| compound | symmetry | case | theory | remark | calculated electronic band gap [eV] | observed |
|---|---|---|---|---|---|---|
| WSeS | C2/m | nanosheet, N = 3 layers | HSE06@PBE | - | 1.68 | WSeS (P3m1): optical gap 1.84 eV (film, 1 layer, photoluminescence band centre) |
| Al₃PAsSb (010) | Cm | 4.1-Å-thick slab | DFT (PBE) | - | 1.84 | - |
| tetragonal BaFe2As2 | I4/mmm | (100) surface, 7.8 Å film | RPBE | doubtful | 0.00 | bulk BaFe2As2 (phase not stated): band gap 0 eV (a metal, no gap) |
| rock-salt ZnO | Fm-3m | (001) surface, 17.1 Å film | DFT (r2SCAN) | - | 1.40 | bulk ZnO (P63mc): band gap 3.2 eV (300 K) |
| BeZnO₂ (110) | I4̄2d | 7.6-Å-thick slab | DFT (PBE) | - | 2.66 | - |
| W₃NbSe₂Te₆ | Pm | - | PBE+D3(BJ) | - | 0.00 | - |
| ZrNbC₂ (112̄0) | R3̄m | 8.1-Å-thick slab | DFT (PBE) | - | 0.00 | - |
| ScInF₆ | R3̄ | - | HSEsol | - | 8.24 | - |